First-principles data

When the (101) tetragonal LaPd4In2 surface [I4/mmm] (4.4 Å film) is calculated with r2SCAN+SOC, the electronic DOS in a window of about ±0.2 eV centered on the Fermi energy is 0.590 states/eV per atom. When gamma-Ni2SiO4 is calculated with LDA+U, the maximum site-projected spin moment is 1.718 μB. Experiment gives Ni2SiO4 (Pnma) an ordered moment of 2.08 μB (for Ni, 2 K, neutron powder diffraction). When tetragonal TaNbW4Mo10 [P4/mmm] is calculated with DFT (LDA), the electronic DOS in a window of about ±0.4 eV centered on the Fermi energy is 0.501 states/eV per atom. When a Si dopant on a N site (site 2 of 3) in monoclinic Ca3N2 [C2/m] (1 in 12) is calculated with DFT-PBEsol, the total magnetic moment per cell is 1 μB and the maximum site-projected spin moment is 0.328 μB.